Computed values

rock-salt KF(100)/cubic Ge(100) interface; r2SCAN+rVV10; work of separation: 0.285 J/m²; shortest distance across: 1.92 Å; interface dipole: -2.28 eV
tetragonal cadmium arsenide (CdAs2) in I4122, no. 98; HSE06 with spin-orbit coupling where it matters, averaged at 300 K, over all directions; mean hole mass in HSE06: 0.49 mₑ; vs measured: hole mass 0.346 m_e (in the basal plane, cyclotron resonance)